First-principles data

sanmartinite (O4WZn) / MS1 / theoretical largest spacing between adjacent energy levels near the Fermi level 3.081 eV / theoretical HOMO-LUMO gap 3.081 eV
rhombohedral AgCNO [R3m, rhombohedral], neutral vacant nitrogen site, simulation box of 32 atoms / DFT-r2SCAN / theoretical largest spacing between adjacent energy levels near the Fermi level 2.306 eV / theoretical HOMO-LUMO gap 0.000 eV
Sr2SnO4 [P42/ncm], Au substituting for Sn, 1 in 4 / DFT-r2SCAN (remark: doubtful) / theoretical largest spacing between adjacent energy levels near the Fermi level 0.677 eV; vs lab value: undoped Sr2SnO4 (Cmce): optical gap 4.6 eV (roughly, at an unstated temperature, by optical absorption)
monoclinic AlN6Sc3Y2 [C2, monoclinic], neutral vacant yttrium site (site 1 of 2), simulation box of 48 atoms / DFT-r2SCAN (remark: doubtful: the moment doesn't fit the electron count, so bands are partly filled on this k-mesh) / theoretical largest spacing between adjacent energy levels near the Fermi level 0.937 eV / theoretical HOMO-LUMO gap 0.000 eV
cubic AlFeRuTa [F-43m, cubic] / DFT-HSE06 / theoretical largest spacing between adjacent energy levels near the Fermi level 1.178 eV / theoretical HOMO-LUMO gap 1.178 eV
monoclinic HOSY [P21/m, monoclinic], zirconium substitutional on yttrium, substituted fraction x = 1/8 / DFT-PBEsol (remark: doubtful: the moment doesn't fit the electron count, so bands are partly filled on this k-mesh) / theoretical largest spacing between adjacent energy levels near the Fermi level 2.211 eV / theoretical HOMO-LUMO gap 0.000 eV
HfZrSe3Te [C2/m], neutral Hf-on-Zr antisite (next to 6 Se), 36-atom cell / HSE06+D3(BJ) / theoretical largest spacing between adjacent energy levels near the Fermi level 0.408 eV / theoretical HOMO-LUMO gap 0.408 eV
orthorhombic Cd2Hg2SeTe3 [Amm2, orthorhombic] / CAM-B3LYP / theoretical largest spacing between adjacent energy levels near the Fermi level 2.620 eV / theoretical HOMO-LUMO gap 2.620 eV
rhombohedral LiNbO3 [R3c, rhombohedral] / N12 / theoretical largest spacing between adjacent energy levels near the Fermi level 3.662 eV / theoretical HOMO-LUMO gap 3.662 eV; vs lab value: optical gap 3.95 eV (taking the gap as indirect, at an unstated temperature, by optical absorption, on a near-stoichiometric single crystal)
orthorhombic I4Na2Pb [Cmmm, orthorhombic], strontium substitutional on lead, substituted fraction x = 1/4 / SCAN+rVV10 / theoretical largest spacing between adjacent energy levels near the Fermi level 3.169 eV / theoretical HOMO-LUMO gap 3.169 eV
rhombohedral As2GeTe4 [R-3m, rhombohedral], bismuth substitutional on arsenic, doped with 25% bismuth / DFT-r2SCAN / theoretical largest spacing between adjacent energy levels near the Fermi level 0.329 eV / theoretical HOMO-LUMO gap 0.329 eV
monoclinic AlIn4P4Sb [Cm, monoclinic], neutral vacant indium site (site 2 of 4), simulation box of 30 atoms / DFT-HSE06 / theoretical largest spacing between adjacent energy levels near the Fermi level 0.484 eV / theoretical HOMO-LUMO gap 0.000 eV / largest single-site spin moment (m_max) 0.133 μ_B